DFT results

When trigonal MoTa5(10-10) (P-3m1, no. 164) (15.9 Å slab) is calculated with r2SCAN+SOC, the calculated band gap is 0.00 eV. When cubic FeMnTa2 (Fm-3m, no. 225) is calculated with PET-OMat-S (machine-learned potential) (remark: without LO-TO splitting), the top optical phonon is 238 cm-1. When monoclinic InZnMg3(001) (C2/m, no. 12) (9.3 Å slab) is calculated with DFT-HSE06 (remark: doubtful: it includes the strain energy of another functional's geometry), the surface energy is 0.57 J/m2. When a neutral ruthenium-site vacancy (VRu) in tetragonal CoRuMoTi3 (P4mm, no. 99) (24 atoms per supercell) is calculated with DFT-HSE06, the density of states within about 0.4 eV of the Fermi level is 0.608 states/eV per atom, the spin polarisation near the Fermi level is 5.35 %, the net spin moment of the cell is 2.944 μB and the largest spin moment on one atom is 1.661 μB. When Pd substituting for Rh (site 1 of 3) in Zr3MoRh2 (P-3m1) (1 in 12) is calculated with vdW-DF-cx, the density of states within about 0.4 eV of the Fermi level is 0.622 states/eV per atom. We ran DFT-HSE06 on cubic AlRhRuTi (F-43m, no. 216) and found that its calculated smallest direct gap is 0.481 eV. We ran DFT (LDA) on Pd20Te7 (R-3) and found that its density of states within about 0.4 eV of the Fermi level is 0.461 states/eV per atom. When GaAl5 (P-3m1) is calculated with PBEsol+D3(BJ), the density of states within about 0.4 eV of the Fermi level is 0.408 states/eV per atom. We ran DFT-HSE06 on TaRhCoZn (I-4m2) (remark: doubtful: it includes the strain energy of another functional's geometry) and found that its energy of formation is -0.35 eV/atom. When substitutional titanium on the vanadium site (Ti_V) in A15 V3As (Pm-3n, no. 223) (sublattice concentration 1/24) is calculated with r2SCAN+SOC (remark: doubtful: it includes the strain energy of another functional's geometry), the substitution energy is 0.22 eV. When rhombohedral SnPd2Sc2(0001) (R-3m, no. 166) (9.8 Å slab) is calculated with DFT (LDA), the calculated band gap is 0.00 eV. We ran rev-vdW-DF2 on substitutional gallium on the boron site (GaB) (site 4 of 4) in triclinic CrW3B4 (P1, no. 1) (sublattice concentration 1/16) (remark: doubtful: it includes the strain energy of another functional's geometry) and found that its substitution energy is 2.48 eV. When substitutional aluminum on the zinc site (AlZn) in tetragonal ZnScMg2 (P4mm, no. 99) (sublattice concentration 1/8) is calculated with DFT (LDA), the density of states within about 0.4 eV of the Fermi level is 0.668 states/eV per atom. When substitutional aluminum on the germanium site (AlGe) in rutile germanium dioxide (P42/mnm, no. 136) (sublattice concentration 1/8) is calculated with DFT-r2SCAN, the calculated widest gap near the Fermi level is 2.824 eV and the calculated gap between filled and empty levels is 0.000 eV. As measured, undoped GeO2 (rutile, P42/mnm) has a band gap of 4.68 eV (10 K, optical absorption). We ran r2SCAN+rVV10 on neutral antisite tin on the selenium sublattice (SnSe) (site 5 of 5) in trigonal Sn2Zr2S3Se5 (P3m1, no. 156) (36 atoms per supercell) (remark: doubtful: the moment doesn't fit the electron count, so bands are partly filled on this k-mesh) and found that its net spin moment of the cell is 2.125 μB and its largest spin moment on one atom is 0.717 μB. We ran r2SCAN+rVV10 on the (001) face of orthorhombic iron dititanate (FeTi2O5) (Cmcm, no. 63) (15.0 Å slab) and found that its electron affinity is 3.45 eV. When monoclinic Y8C4Bi(110) (C2/m, no. 12) (6.9 Å slab) is calculated with PET-OMat-S (machine-learned potential), the surface energy is 0.94 J/m2. We ran DFT-HSE06 on substitutional lutetium on the scandium site (LuSc) (next to 6 Ag, 2 Bi and 6 Sc) in monoclinic BiAg5Sc6 (C2/m, no. 12) (sublattice concentration 1/12) and found that its density of states within about 0.4 eV of the Fermi level is 0.562 states/eV per atom. We ran DFT-HSE06 on a neutral Hg interstitial in Cd5Hg2Se7 (P1) (28-atom cell) and found that its calculated widest gap near the Fermi level is 0.495 eV and its calculated gap between filled and empty levels is 0.495 eV. When Sn2HfSiO6 (R3) is calculated with DFT-HSE06, the calculated widest gap near the Fermi level is 2.969 eV and the calculated gap between filled and empty levels is 2.969 eV. When tetragonal CuPtZr4 (P4/mmm, no. 123) is calculated with MS-B86bl (remark: doubtful: it includes the strain energy of another functional's geometry), the energy of formation is -0.45 eV/atom. When substitutional lithium on the copper site (LiCu) (site 5 of 5) in monoclinic Cu7Ag (P2/m, no. 10) (sublattice concentration 1/28) is calculated with BEEF-vdW (remark: doubtful: it includes the strain energy of another functional's geometry), the substitution energy is -0.40 eV. We ran BEEF-vdW on substitutional fluorine on the oxygen site (FO) in cubic Mn7CaO12 (Im-3, no. 204) (F doping level: 8.33%) (remark: not the ground state) and found that its density of states within about 0.4 eV of the Fermi level is 0.285 states/eV per atom, its spin polarisation near the Fermi level is 21.36 %, its net spin moment of the cell is 27.99 μB and its largest spin moment on one atom is 3.813 μB. We ran DFT-r2SCAN on monoclinic PaCs2F7(001) (C2/c, no. 15) (10.4 Å slab) and found that its surface energy is 0.20 J/m2. We ran DFT (LDA) on a (010)-oriented film of AuPdCa2 (approximately 9 Å thick, indexed in the ordered unit cell, with Pt on the outermost Au sites) and found that its calculated band gap is 0.00 eV. We ran DFT-HSE06 on a neutral Mg vacancy (next to 3 S and 1 Se) in Mg2Cd2S3Se (Cm) (32-atom cell) and found that its calculated widest gap near the Fermi level is 1.085 eV, its calculated gap between filled and empty levels is 0.750 eV, its net spin moment of the cell is 2 μB and its largest spin moment on one atom is 0.323 μB. We ran PET-OMat-S (machine-learned potential) on orthorhombic Zn4Ag (Immm, no. 71) and found that its shear modulus (Hill average) is 18.78 GPa, its Young's modulus (Hill average) is 51.88 GPa, its Poisson's ratio (Hill average) is 0.381, its longitudinal speed of sound in a polycrystal is 3.528 km/s, its transverse speed of sound in a polycrystal is 1.545 km/s and its elastic Debye temperature is 207.9 K. When tetragonal Cu2AgAu3(110) (P4/mmm, no. 123) (8.0 Å slab) is calculated with DFT-PBEsol, the surface energy is 1.34 J/m2. We ran PET-OMat-S (machine-learned potential) on cubic ZnRu2W(110) (Fm-3m, no. 225) (4.3 Å slab) and found that its surface energy is 2.23 J/m2. We ran PBEsol+DMFT on neutral antisite niobium on the titanium sublattice (NbTi) (site 1 of 2) in monoclinic NbTi4ZrN6 (P2/m, no. 10) (24 atoms per supercell) and found that its largest lasting moment of a d shell in the paramagnet is 0.097 μB and its largest instantaneous moment of a d shell is 1.602 μB. We ran DFT-r2SCAN on tetragonal AuMoTi2(110) (P4/mmm, no. 123) (6.8 Å slab) and found that its work function is 4.36 eV. When tetragonal CuRb5O2Te (P4/mmm, no. 123) is calculated with BEEF-vdW, the onset of strong absorption (10 per μm) is 2.387 eV, the reflectance at 589 nm is 15.96 %, the refractive index at 589 nm is 2.324, the extinction coefficient at 589 nm is 0.111, the refractive index at 193 nm is 0.867 and the extinction coefficient at 193 nm is 0.677.